* tetragonal InNaO in #123, +0.75% (110) biaxial strain: PBEsol density of states within about 0.2 eV of the Fermi energy 0.219 states/eV per atom, ΔE vs. the undeformed cell 0.807 meV per atom, mean in-plane stress (negative in compression) 1.196 GPa
* ScBiFe2O6 in R3, spins ferromagnetic: LDA (remark: doubtful) density of states within about 0.2 eV of the Fermi energy 0.550 states/eV per atom, spin polarisation near the Fermi level -78.42 %
* CsTiCl3 in P63/mmc, -1.5% biaxial strain in the (0001) plane, other dimensions held: vdW-DF-cx density of states within about 0.2 eV of the Fermi energy 0.537 states/eV per atom, spin polarisation near the Fermi level 87.95 %
* orthorhombic O3RuSr in #74: PBE density of states within about 0.2 eV of the Fermi energy 0.414 states/eV per atom, spin polarisation near the Fermi level -37.04 %, maximum site-projected spin moment 1.308 μB [lab value: O3RuSr (perovskite, Pnma): ordered moment 1.4 μB (for Ru, neutron diffraction)]
* L10 CoPt in #123: r²SCAN density of states within about 0.2 eV of the Fermi energy 0.757 states/eV per atom, average Fermi velocity 4.563 10⁵ m/s, spin polarisation near the Fermi level -60.72 %, maximum site-projected spin moment 2.202 μB [lab value: ordered moment 1.7 μB (for Co, on a powder)]
* monoclinic C4GeSi3 in #8, (001) plane strained biaxially by +2%, remaining dimensions unchanged: PBEsol density of states within about 0.2 eV of the Fermi energy 0.161 states/eV per atom
* tetragonal Au2InSb in #123: PBEsol (remark: doubtful) density of states within about 0.2 eV of the Fermi energy 0.375 states/eV per atom
* rhombohedral N5Ti4Zr in #166, uniaxial strain ∥ [0001]: +2%, transverse dimensions constant: PBEsol density of states within about 0.2 eV of the Fermi energy 0.418 states/eV per atom, ΔE vs. the undeformed cell 5.743 meV per atom, uniaxial stress (tension positive) 9.555 GPa
* tetragonal MoW in #123, keeping the WRu lattice: PBE density of states within about 0.2 eV of the Fermi energy 1.125 states/eV per atom, average Fermi velocity 5.053 10⁵ m/s
* orthorhombic C3GeSi4 in #38, uniaxial strain ε = +1% along [001]: r²SCAN density of states within about 0.2 eV of the Fermi energy 0.094 states/eV per atom, ΔE vs. the undeformed cell 0.934 meV per atom, uniaxial stress (tension positive) 2.422 GPa
* monoclinic Ni3PdSi4 in #6, uniaxial strain ε = +2.4% along [001]: r²SCAN density of states within about 0.2 eV of the Fermi energy 0.299 states/eV per atom, ΔE vs. the undeformed cell 3.376 meV per atom, uniaxial stress (tension positive) 3.800 GPa
* rhombohedral CGe4Si3Sn2 in #160, pressurized to 4 GPa: PBEsol density of states within about 0.2 eV of the Fermi energy 0.159 states/eV per atom
* tetragonal C2TaZr in #123, -0.8% (001) biaxial strain: LDA density of states within about 0.2 eV of the Fermi energy 0.285 states/eV per atom, average Fermi velocity 7.457 10⁵ m/s
* hcp Ag, +1.2% (10-10) biaxial strain: PBEsol density of states within about 0.2 eV of the Fermi energy 0.289 states/eV per atom, average Fermi velocity 13.06 10⁵ m/s, mean in-plane stress (negative in compression) 1.838 GPa
* orthorhombic SiTi in #65, uniaxial strain ε = -2.4% along [001]: r²SCAN density of states within about 0.2 eV of the Fermi energy 0.556 states/eV per atom
* monoclinic Co3PdSi4 in #6: revPBE density of states within about 0.2 eV of the Fermi energy 0.417 states/eV per atom
* tetragonal AlSb in #123: PBEsol (remark: doubtful) density of states within about 0.2 eV of the Fermi energy 0.454 states/eV per atom
* cubic AlCu2Ru in #225, keeping the ZrCu2Al lattice: PBE density of states within about 0.2 eV of the Fermi energy 0.748 states/eV per atom, average Fermi velocity 3.198 10⁵ m/s
* tetragonal Bi3Cu3Sn2 in #99: r²SCAN+rVV10 density of states within about 0.2 eV of the Fermi energy 0.457 states/eV per atom
* tetragonal PSbTe2Th2 in #115, keeping the Th2AsPTe2 lattice: LAK density of states within about 0.2 eV of the Fermi energy 0.276 states/eV per atom
* hexagonal CuMgO2 in #187: PBE density of states within about 0.2 eV of the Fermi energy 0.468 states/eV per atom, average Fermi velocity 2.855 10⁵ m/s
* orthorhombic AlCoNiPt in #47: PBEsol density of states within about 0.2 eV of the Fermi energy 1.028 states/eV per atom, average Fermi velocity 2.380 10⁵ m/s, spin polarisation near the Fermi level -57.30 %, maximum site-projected spin moment 1.223 μB, direction-averaged ω_p 4.353 eV, directionally averaged resistivity–mean free path product 8.666 10⁻¹⁶ Ω m²
* orthorhombic Ag2InSn in #65, -2% (010) biaxial strain: r²SCAN (remark: doubtful) density of states within about 0.2 eV of the Fermi energy 0.262 states/eV per atom, average Fermi velocity 11.88 10⁵ m/s, ΔE vs. the undeformed cell 6.451 meV per atom
* NbP in Fm-3m: r²SCAN density of states within about 0.2 eV of the Fermi energy 0.695 states/eV per atom, average Fermi velocity 7.372 10⁵ m/s, modulus of rigidity (Hill average) 88.95 GPa, E_VRH 228.6 GPa, elastic modulus C11 417.0 GPa, elastic modulus C12 57.33 GPa
* hexagonal CaCuP in #194, -0.5% (0001) biaxial strain: r²SCAN density of states within about 0.2 eV of the Fermi energy 0.115 states/eV per atom, ΔE vs. the undeformed cell 0.772 meV per atom, mean in-plane stress (negative in compression) -1.095 GPa
* Hf2ZrNbN4 in Cmmm, -4.5% uniaxial strain along [001]: r²SCAN density of states within about 0.2 eV of the Fermi energy 0.332 states/eV per atom, ΔE vs. the undeformed cell 28.80 meV per atom, uniaxial stress (tension positive) -17.96 GPa
* MoS4Ta, two-dimensional crystal: PBE+SOC density of states within about 0.2 eV of the Fermi energy 0.451 states/eV per atom
* Au2CuInSn in P3m1, -4.5% biaxial strain in the (11-20) plane: r²SCAN density of states within about 0.2 eV of the Fermi energy 0.289 states/eV per atom, ΔE vs. the undeformed cell 23.30 meV per atom, mean in-plane stress (negative in compression) -4.286 GPa
* tetragonal HfO6Pb2Ru in #87, -1.2% (110) biaxial strain: PBE density of states within about 0.2 eV of the Fermi energy 0.284 states/eV per atom, spin polarisation near the Fermi level -93.16 %, maximum site-projected spin moment 1.407 μB
* NiAs-type MoN, -0.75% (11-20) biaxial strain: PBE density of states within about 0.2 eV of the Fermi energy 0.469 states/eV per atom, average Fermi velocity 6.878 10⁵ m/s, ΔE vs. the undeformed cell 2.631 meV per atom, mean in-plane stress (negative in compression) -5.499 GPa
* monoclinic CdSbTe3 in #12: optB88-vdW (remark: doubtful) density of states within about 0.2 eV of the Fermi energy 0.285 states/eV per atom
* rhombohedral Cl3Na2 in #167: PBEsol density of states within about 0.2 eV of the Fermi energy 1.034 states/eV per atom